Simulation summary

Q: What does DFT (PBEsol) give for ordered Mg₀.₂₅Zn₀.₇₅O in P3m1 (-3.6% biaxial strain in the (0001) plane, other dimensions held)?
A: The avg. NN distance rNN is 1.925 Å, the shortest Mg–X distance (X in the first shell) is 1.910 Å and the longest center-to-vertex distance in the Mg coordination polyhedron is 1.929 Å.

Q: What does WC give for Nb2Si2Ge3C in Fmm2?
A: The Fermi-level density of states is 0.633 states/eV per atom.

Task: estimate the AM05 result for Mo₅N₆Zr in C2/m.
Answer: ΔHf -0.72 eV atom⁻¹

Task: estimate the SCAN result for Mo₃S₆Se₂Ta in P3m1.
Answer: electronic density of states near the Fermi level (within about 0.4 eV) 0.172 states/eV per atom

Q: What does optB88-vdW give for Ge3SiO8 in C2/m?
A: The electron band mass is 0.29 mₑ.

Task: estimate the BLYP result for ordered GaP₀.₅Sb₀.₅ in P3m1.
Answer: electronic density of states near the Fermi level (within about 0.2 eV) 0.069 states/eV per atom

Task: estimate the r2SCAN meta-GGA result for AsTi in Fm3̄m.
Answer: V/N 17.3 Å³/atom

Q: What does TPSS give for BiO₆Sn₂Ta in Pmm2?
A: The electron band mass is 0.64 mₑ.

Task: estimate the PET-MAD-S 1.6 (machine-learned potential) result for cuprite (Cu₂O) (+1% biaxial strain in the (111) plane).
Answer: V/N 12.7 Å³/atom
When unstrained Cu2O (Pn-3m) is measured, the volume is 12.96 Å³/atom (diffraction).

Q: What does EAM (force field) give for Zr5CuPb3 in P63/mcm (+0.5% biaxial strain in the (0001) plane) (remark: doubtful: it relaxed to a cell whose proportions differ from the given one's by over 8%)?
A: The V/N is 26.4 Å³/atom.

Task: estimate the DFT (PBE) result for As₃PS₁₂Zr₂ in Pm (+1.5% shear strain between [001] and [010]) (remark: without LO-TO splitting).
Answer: highest Γ-point phonon frequency 607 1/cm

Q: What does DFT (PBE) give for C₂PbTi₄Zn in P6̄m2 (-3% uniaxial strain along [11-20])?
A: The V/N is 14.6 Å³/atom.

Task: estimate the DFT-LDA result for ordered MoS₀.₂₅Se₀.₂₅Te₁.₅ in Pm (+1% uniaxial strain along [010]).
Answer: calculated lowest direct band-gap energy E_dir 0.647 eV

Q: What does DFT (PBE) give for Mo₃N₄Ta₃ in P4mm?
A: The unit-cell parameter a is 3.045 Å, the unit-cell parameter c is 12.66 Å, the crystal density is 12.54 g/cc, the avg. NN distance rNN is 2.179 Å, the shortest Ta–X distance (X in the first shell) is 2.179 Å and the longest center-to-vertex distance in the Ta coordination polyhedron is 2.284 Å.

Q: What does MACE-MPA-0 (machine-learned potential) give for Ti2Mo2Ge3Si5 in Amm2?
A: The polycrystalline shear modulus in the Voigt-Reuss-Hill approximation is 120.5 GPa, the E_Hill is 288.1 GPa, the ν_VRH is 0.195, the polycrystalline longitudinal elastic wave velocity vl is 7.120 km s⁻¹, the polycrystalline transverse sound velocity is 4.383 km s⁻¹ and the Debye characteristic temperature from elastic data is 594.0 K.

Q: What does DFT (PBE) give for MnO₂Zn in Pm (on the lattice of CoZnO2)?
A: The magnetic moment is 0.00 Bohr magnetons per atom.

Q: What does r2SCAN meta-GGA give for monoclinic Ga₂O₃ (-1.2% biaxial strain in the (001) plane)?
A: The calculated band gap Eg is 3.06 eV.
In experiments on unstrained Ga2O3 (beta, monoclinic, C2/m), the band gap is 4.6 eV (powder, 300 K, diffuse reflectance).

Q: What does PBE+D3 give for Ga4Te3Se in P-6m2 (remark: doubtful: it includes the strain energy of another functional's geometry)?
A: The energy relative to the P3m1 ordering is -0.092 meV atom⁻¹.

Task: estimate the SevenNet-l3i5 (machine-learned potential) result for rhombohedral BiFeO₃ in R3c (+1% biaxial strain in the (0001) plane).
Answer: E_strain 2.085 meV atom⁻¹ and mean biaxial stress (tension positive) 2.592 GPa

Q: What does DFT (PBEsol) give for CoSi₂V in P4/mmm?
A: The crystal density is 6.021 g/cc, the avg. NN distance rNN is 2.477 Å, the unit-cell parameter a is 3.783 Å, the unit-cell parameter c is 3.200 Å and the ⟨dNN⟩ (V site, 12-fold coordination) is 2.543 Å.

Task: estimate the SCAN result for In4YAl3N8 in Cm (remark: doubtful).
Answer: hole eff. mass (directional harmonic avg.) 0.555 mₑ

Q: What does DFT (PBEsol) give for AlN₃Sc₂ in P3̄m1?
A: The V/N is 10.2 Å³/atom.

Task: estimate the HSE06@PBE result for MgCd2O3 in P3m1 (at 16 GPa).
Answer: calculated band gap Eg 1.54 eV

Q: What does PET-OMat-S (machine-learned potential) give for Fe₂Mn in P3̄m1 (-3% biaxial strain in the (0001) plane)?
A: The E_strain is 7.285 meV atom⁻¹ and the mean biaxial stress (tension positive) is -6.904 GPa.

Task: estimate the DFT (PBE) result for KYF4 in R-3m.
Answer: stiffness matrix element C33 70.16 GPa, stiffness matrix element C44 25.46 GPa, ν_VRH 0.273, polycrystalline longitudinal elastic wave velocity vl 4.966 km s⁻¹, polycrystalline transverse sound velocity 2.777 km s⁻¹ and Debye characteristic temperature from elastic data 361.7 K

Q: What does EAM (force field) give for Co₂TaTi in P4/mmm?
A: The bulk modulus K is 145 GPa.

Task: estimate the PET-OMat-S (machine-learned potential) result for ordered Cd₀.₅Hg₀.₅S₀.₅Te₀.₅ in P3m1.
Answer: stiffness matrix element C44 7.21 GPa, ν_VRH 0.394, polycrystalline longitudinal elastic wave velocity vl 2.867 km s⁻¹, polycrystalline transverse sound velocity 1.200 km s⁻¹ and Debye characteristic temperature from elastic data 127.8 K

Q: What does PET-OMat-S (machine-learned potential) give for In₄NP₂Sb in P4̄m2?
A: The stiffness matrix element C44 is 32.11 GPa, the ν_VRH is 0.319, the hardness (Vickers, empirical estimate) is 3.691 GPa, the polycrystalline longitudinal elastic wave velocity vl is 4.149 km s⁻¹, the polycrystalline transverse sound velocity is 2.139 km s⁻¹ and the Debye characteristic temperature from elastic data is 242.2 K.

Q: What does PW91 give for ordered In₀.₅Al₀.₅Sb in R3m (remark: doubtful: the gap is so narrow that the bands may be inverted)?
A: The hole eff. mass (directional harmonic avg.) is 0.049 mₑ.

Task: estimate the r2SCAN meta-GGA result for alpha-PbO2-type SnO2 in Pbcn.
Answer: longest center-to-vertex distance in the Sn coordination polyhedron 2.107 Å

Q: What does PET-OMat-S (machine-learned potential) give for AsCrLaS in P4/nmm (remark: without LO-TO splitting)?
A: The highest Γ-point phonon frequency is 298 1/cm.

Q: What does r2SCAN+D3(BJ) give for NbSe₈W₃ in Pmm2 (-3% uniaxial strain along [100])?
A: The V/N is 20.4 Å³/atom.